Calculated properties

LAK gives the (0001) surface of lonsdaleite (C) [P63/mmc] (14.6 Å film, hydrogen-capped) a calculated smallest direct gap of 2.734 eV. Experiment gives bulk C (diamond, Fd-3m) a smallest direct gap of 7.4 eV (single crystal, 300 K, type IIa, optical).

PBE gives the (100) facet of Mn2FeSn [Ama2, orthorhombic] (8.6 Å film) a work function of 4.37 eV.

SCAN predicts that the (11-20) facet of Al2GaAs3 [P3m1, trigonal] (8.0 Å film) has a calculated smallest direct gap of 1.652 eV.

PBEsol gives Sb at the S position (Sb(S)) (next to 1 Cd and 3 Zn) in Cd3Zn2S3Se2 [Cm, monoclinic] (1 in 9) (remark: doubtful: the moment doesn't fit the electron count, so bands are partly filled on this k-mesh) a net spin moment of the cell of 0.879 μB and a largest spin moment on one atom of 0.182 μB.

LDA predicts that the (100) facet of rutile IrO2 (6.8 Å film) has a work function of 6.47 eV.

PBE gives the (100) surface of stishovite (SiO2) [P42/mnm] (6.3 Å film) a mean distance to the nearest neighbour of 1.739 Å, a distance between the film's outermost nuclei of 6.023 Å and a shortest distance between two atoms of 1.700 Å.

PBE+D3(BJ) predicts that a neutral Hf vacancy (V(Hf)) (next to 6 Se) in HfSeTe [P3m1, trigonal] (36-atom cell) has a density of states within about 0.4 eV of the Fermi level of 0.405 states/eV per atom.

PBE gives the (100) facet of tetragonal InTe (4.3 Å film) a surface energy of 0.15 J/m2.

PW91 gives the (11-20) facet of InGaAl3As5 [R3m, rhombohedral] (8.2 Å film) (remark: doubtful: it includes the strain energy of another functional's geometry) a surface energy of 0.61 J/m2.

LDA+U predicts that Pb2MoWO8 [I-4, tetragonal] has a volume of 14.2 Å³/atom.

PET-OMat-S (machine-learned potential) predicts that In3P2As [Pm, monoclinic] has a bulk modulus of 54 GPa.

HSE06@PBE gives the (110) surface of thortveitite-type Mg2As2O7 [C2/m] (5.2 Å film) (remark: doubtful: differences from other cells or methods may come from unequal k-meshes, smearings or other settings) a calculated band gap of 5.02 eV.

SevenNet-0 (machine-learned potential) predicts that otavite (CdCO3) has a volume of 12.0 Å³/atom. In the lab, it shows a volume of 11.39 Å³/atom (diffraction).

PBE gives the (11-20) facet of WC-type MoP (4.8 Å film) (remark: doubtful: it includes the strain energy of another functional's geometry) a surface energy of 2.24 J/m2.

PBEsol gives MoC [F-43m, cubic] a formation energy of 0.46 eV/atom. As measured, MoC (phase not stated) has a formation enthalpy of -8.368 kJ/mol (298 K).

PBEsol predicts that the (0001) facet of Mn3Sn [P63/mmc, hexagonal] (4.2 Å film) has a magnetic moment of 2.18 μB/atom.

PBE predicts that the (10-10) facet of Cu2Al3 [P-3m1, trigonal] (10.8 Å film) has a surface energy of 1.37 J/m2.

LDA predicts that a 2D sheet of ordered W0.5Mo0.5Te2 [C2/m, monoclinic] (1 layer) has an electron affinity of 3.96 eV.

r²SCAN predicts that a 2D sheet of WSTe [R3m, rhombohedral] (2 layers) (remark: doubtful) has an ionization potential of 5.90 eV.

PBEsol predicts that the (010) facet of WMoGeSi3 [Amm2, orthorhombic] (6.8 Å film) has a work function of 4.37 eV.

Stillinger-Weber (force field) gives CdHgZn2SeS3 [Pm, monoclinic] a volume of 23.0 Å³/atom.

LDA gives the (100) facet of TiSiGe [Fdd2, orthorhombic] (3.7 Å film) a work function of 3.95 eV.

r2SCAN+rVV10 predicts that the (110) facet of Y2Sc2InN5 [I4/mmm, tetragonal] (4.7 Å film) (remark: doubtful: it includes the strain energy of another functional's geometry) has a surface energy of 1.26 J/m2.

PBE gives BaSi2 [P6/mmm, hexagonal] a density of states within about 0.4 eV of the Fermi level of 0.527 states/eV per atom.

vdW-DF gives the (11-20) facet of AlZr [P-6m2, hexagonal] (6.1 Å film) a work function of 2.81 eV.

PBEsol gives the (100) facet of ordered Hf0.5Zr0.5Se2 [I-4m2, tetragonal] (7.9 Å film) (remark: doubtful: the cell's symmetry or starting geometry may have kept it from a lower structure) an ionization potential of 5.45 eV.

PBEsol predicts that Ga at the In position (Ga(In)) (5-fold site) in In2S3 [P61, hexagonal] (1 in 12) has a lattice constant a of 6.858 Å, a lattice constant c of 18.61 Å, a mean distance from the doped site to its 5 nearest neighbours of 2.440 Å and a change in volume per atom of -1.545 %.

r2SCAN+D3(BJ)+SOC predicts that the (11-20) surface of Ba2N [R-3m] (4.0 Å film) (remark: doubtful: it includes the strain energy of another functional's geometry) has a surface energy of 0.28 J/m2.

PBE gives C at the N position (C(N)) (site 4 of 4) in Mg2GeSiN4 [Pc, monoclinic] (1 in 16) a net spin moment of the cell of 1 μB and a largest spin moment on one atom of 0.783 μB.

PBE+D3(BJ) predicts that a neutral Ti vacancy in 1T-TiSe2 [P-3m1] (27-atom cell) has a density of states within about 0.4 eV of the Fermi level of 0.398 states/eV per atom.

rev-vdW-DF2 predicts that the (110) facet of PtPd [I41/amd, tetragonal] (8.4 Å film) (remark: doubtful: it includes the strain energy of another functional's geometry) has a surface energy of 2.21 J/m2.

PBE predicts that a neutral Al-on-Ga antisite (Al(Ga)) (site 1 of 6) in Ga6AlAs7 [Cm, monoclinic] (42-atom cell, from the pure elements) (remark: doubtful: it includes the strain energy of another functional's geometry) has a formation energy of -0.27 eV.